At the DFT-LDA level, Mg<sub>3</sub>NP(100) surface (Pnma) (5.9 Å film) shows a theoretical smallest direct gap of 1.489 eV. At the HSE06@PBE level, α-cristobalite silica(001) surface (P4<sub>1</sub>2<sub>1</sub>2) (7.1 Å film) shows a theoretical smallest direct gap of 5.444 eV. Measurements on bulk SiO2 (P42/mnm) find an optical gap of 8.75 eV (single crystal, 290 K, optical absorption threshold). According to PBE+D3(BJ), a two-dimensional structure of Bi<sub>2</sub>Sb<sub>2</sub>SeTe<sub>5</sub> (Cm) (2 layers) has a theoretical smallest direct gap of 0.435 eV. At the revPBE level, the (100) surface of cassiterite (tin dioxide) (4.8 Å film) shows a theoretical smallest direct gap of 2.011 eV. As measured, SnO2 (P42/mnm) has a band gap of 3.7 eV (n-type). At the optB88-vdW level, WMoS<sub>4</sub> (Pm) shows a theoretical smallest direct gap of 1.618 eV. As measured, Mo0.5W0.5S2 (alloy, P63/mmc) has a smallest direct gap of 1.86 eV (300 K, A exciton transition energy, exciton binding not added). According to PBE+D3, thortveitite-type magnesium pyroarsenate(110) surface (5.2 Å film) has a theoretical smallest direct gap of 3.143 eV. At the HSE06@PBE level, the (11-20) surface of CdZn3O4 (P3m1) (4.9 Å film) shows a theoretical smallest direct gap of 2.883 eV. As measured, CdZn3O4 (alloy, P63mc) has a band gap of 2.46 eV (film, near-band-edge luminescence). According to HSE06@PBE, NaCl-type barium oxide has a theoretical smallest direct gap of 3.446 eV. As measured, it has a smallest direct gap of 3.98 eV (NaCl type, single crystal, 2 K, direct gap at X point). At the vdW-DF-cx level, the (010) surface of LaTaO4 (P2/c) (17.0 Å film) shows a theoretical smallest direct gap of 4.036 eV. At the PBEsol+U level, the (001) surface of karrooite (magnesium dititanate) (15.0 Å film) shows a theoretical smallest direct gap of 3.154 eV. In the lab, bulk MgTi2O5 (Cmcm) shows a band gap of 3.6 eV (298 K). At the PBE0@PBE level, hafnium oxide(100) surface (P4<sub>2</sub>/nmc) (5.3 Å film) shows a theoretical smallest direct gap of 4.938 eV. When bulk HfO2 (phase not stated) is measured, the smallest direct gap is 5.9 eV. According to HSE06@PBE, Na<sub>4</sub>ZnCdS<sub>4</sub> (I222) has a theoretical smallest direct gap of 3.055 eV. At the RPBE level, the (010) surface of GeSi3 (P21/m) (7.8 Å film, hydrogen-capped) shows a theoretical smallest direct gap of 1.992 eV. According to r2SCAN meta-GGA, β-silicon nitride(0001) surface (P6<sub>3</sub>/m) (7.3 Å film) has a theoretical smallest direct gap of 2.373 eV. Experiment gives bulk Si3N4 (cubic spinel, Fd-3m) a band gap of 4.8 eV (powder, soft X-ray absorption and emission spectroscopy). According to HSE03, RbKBrI(110) surface (P4/mmm) (14.1 Å film) has a theoretical smallest direct gap of 4.788 eV. According to HSE06@PBE, zinc-blende SiGe(110) surface (F-43m) (5.9 Å film, hydrogen-capped) has a theoretical smallest direct gap of 2.167 eV. According to vdW-DF-C09, HZO(110) surface (I4<sub>1</sub>/a) (5.4 Å film) has a theoretical smallest direct gap of 2.848 eV. According to HSE03, magnesium oxide(110) surface (16.5 Å film) has a theoretical smallest direct gap of 3.228 eV. In the lab, bulk MgO (rock-salt, Fm-3m) shows a band gap of 7.8 eV (approximate). At the PBEsol+D3(BJ) level, Ga<sub>2</sub>NAs(11-20) surface (P3m1) (3.6 Å film) shows a theoretical smallest direct gap of 2.045 eV.